Computed values

We ran r²SCAN on Sn$_4$GeSiC$_2$ (space group Pm, no. 6) (+4.5% uniaxial strain parallel to [100]) and found that its lattice parameter a is 6.732 angstrom, its lattice parameter b is 3.898 angstrom, its cell parameter along the c axis is 6.989 angstrom, its density is 5.429 g/cm3, its mean nearest-neighbor separation is 2.153 angstrom and its d$_{min}$(Sn–first shell) is 2.319 angstrom.
When Ta2AlC (P63/mmc) is measured, a = 3.079, c = 13.854 Å (polycrystal, experiment) and the density is 11.82 g/cm³. We ran r²SCAN on Ta2AlC MAX phase (space group P63/mmc) and found that its lattice parameter a is 3.075 angstrom, its cell parameter along the c axis is 13.93 angstrom, its density is 11.67 g/cm3, its mean nearest-neighbor separation is 2.344 angstrom, its d$_{min}$(C–first shell) is 2.177 angstrom and its longest center-to-vertex distance in the C coordination polyhedron is 2.177 angstrom.
When Sr$_3$WO$_6$ (tristrontium tungstate) (space group C2/m, no. 12) is calculated with HSE, the lattice parameter a is 10.12 angstrom, the lattice parameter b is 5.919 angstrom, the cell parameter along the c axis is 5.976 angstrom, the density is 6.040 g/cm3, the mean nearest-neighbor separation is 2.093 angstrom and the conventional unit cell angle β is 123.5 deg.
When HfZr2S2Te4 (space group Cm) (-2.4% biaxial strain in the (001) plane) is calculated with r2SCAN+D3(BJ), the lattice parameter a is 19.62 angstrom, the lattice parameter b is 3.785 angstrom, the cell parameter along the c axis is 6.674 angstrom, the density is 6.271 g/cm3, the mean nearest-neighbor separation is 2.677 angstrom and the d$_{min}$(Zr–first shell) is 2.528 angstrom.
We ran r²SCAN on VIrRhCo (space group Pmmm, no. 47) (P = 4 GPa) and found that its lattice parameter a is 3.588 angstrom, its lattice parameter b is 3.720 angstrom, its cell parameter along the c axis is 3.744 angstrom, its density is 13.46 g/cm3, its mean nearest-neighbor separation is 2.584 angstrom and its d$_{min}$(Co–first shell) is 2.584 angstrom.
In the lab, unstrained Mo3Al (A15, Pm-3n) shows a = 4.95 Å. In the lab, unstrained Mo3Al (Pm-3n) shows a density of 8.2 g/cm³. When A15 Mo$_3$Al (-2% uniaxial strain parallel to [111]) is calculated with r²SCAN, the lattice parameter a is 4.938 angstrom, the density is 8.687 g/cm3, the mean nearest-neighbor separation is 2.538 angstrom, the d$_{min}$(Al–first shell) is 2.744 angstrom, the longest center-to-vertex distance in the Al coordination polyhedron is 2.777 angstrom and the mean ε$_{trans}$ is 0.617 %.
When MgLa$_3$O (space group Pm$\bar{3}$m, no. 221) (P = 0.5 GPa) is calculated with r²SCAN, the lattice parameter a is 5.108 angstrom, the density is 5.693 g/cm3, the mean nearest-neighbor separation is 2.766 angstrom, the d$_{min}$(O–first shell) is 2.554 angstrom, the longest center-to-vertex distance in the O coordination polyhedron is 2.554 angstrom and the volume strain ε$_V$ is -0.844 %.
We ran GGA-PBEsol on Rh$_3$Co$_{13}$ (space group Cmm2, no. 35) and found that its lattice parameter a is 5.060 angstrom, its lattice parameter b is 8.054 angstrom, its cell parameter along the c axis is 8.673 angstrom, its density is 10.10 g/cm3, its mean nearest-neighbor separation is 2.446 angstrom and its d$_{min}$(Rh–first shell) is 2.477 angstrom.
When Ca$_3$Ga$_3$Si$_2$SbO$_{14}$ (space group P321, no. 150) (-1.5% (0001) biaxial strain) is calculated with HSE, the lattice parameter a is 8.008 angstrom, the cell parameter along the c axis is 5.050 angstrom, the density is 4.330 g/cm3, the mean nearest-neighbor separation is 1.817 angstrom, the d$_{min}$(Ga–first shell) is 1.832 angstrom and the longest center-to-vertex distance in the Ga coordination polyhedron is 1.851 angstrom.
When KCN (Fm-3m) at ambient pressure is measured, the density is 1.56 g/cm³. We ran GGA-PBEsol on KCN (potassium cyanide) (space group Cc, no. 9) (P = 2 GPa) and found that its lattice parameter a is 7.014 angstrom, its cell parameter along the c axis is 8.000 angstrom, its density is 1.812 g/cm3, its mean nearest-neighbor separation is 1.699 angstrom, its d$_{min}$(N–first shell) is 1.175 angstrom and its longest center-to-vertex distance in the N coordination polyhedron is 1.175 angstrom.
When TaNbO$_5$ (space group Pm, no. 6) is calculated with r²SCAN, the lattice parameter a is 3.842 angstrom, the lattice parameter b is 3.858 angstrom, the cell parameter along the c axis is 6.797 angstrom, the density is 6.066 g/cm3, the mean nearest-neighbor separation is 1.924 angstrom and the conventional unit cell angle β is 106.0 deg.
When CH4P2Te (space group P21212) (at 0.5 GPa) is calculated with HSE06+D3, the lattice parameter a is 4.043 angstrom, the lattice parameter b is 9.884 angstrom, the cell parameter along the c axis is 6.915 angstrom, the density is 2.471 g/cm3 and the mean nearest-neighbor separation is 1.532 angstrom.
Experimentally, unstrained ZnSnO3 (R3c) has a = 5.262, c = 14.003 Å (powder). When LiNbO3-type zinc metastannate (space group R3c, no. 161) (+0.75% (11$\bar{2}$0) biaxial strain) is calculated with HSE, the lattice parameter a is 5.295 angstrom, the cell parameter along the c axis is 14.15 angstrom, the density is 6.777 g/cm3, the mean nearest-neighbor separation is 2.014 angstrom, the d$_{min}$(O–first shell) is 2.004 angstrom and the longest center-to-vertex distance in the O coordination polyhedron is 2.354 angstrom.
When CAuClSe (space group Cmcm) (-1% biaxial strain in the (010) plane) is calculated with HSE06+D3, the lattice parameter a is 4.110 angstrom, the lattice parameter b is 17.22 angstrom, the cell parameter along the c axis is 6.565 angstrom, the density is 4.623 g/cm3, the mean nearest-neighbor separation is 1.856 angstrom and the d$_{min}$(Au–first shell) is 1.883 angstrom.
When PbTe (Fm-3m) is measured, a = 6.5 Å (cubic) and the density is 8.16 g/cm³ (given as specific gravity). We ran HSE on rock-salt PbTe (space group Fm-3m) and found that its lattice parameter a is 6.517 angstrom, its density is 8.033 g/cm3, its mean nearest-neighbor separation is 3.259 angstrom, its d$_{min}$(Pb–first shell) is 3.259 angstrom and its longest center-to-vertex distance in the Pb coordination polyhedron is 3.259 angstrom.
We ran r²SCAN on Ta2CrFeRu2 (space group C2/m) (remark: doubtful) and found that its lattice parameter a is 8.426 angstrom, its lattice parameter b is 5.180 angstrom, its cell parameter along the c axis is 4.850 angstrom, its density is 12.80 g/cm3, its mean nearest-neighbor separation is 2.577 angstrom and its conventional unit cell angle β is 124.5 deg.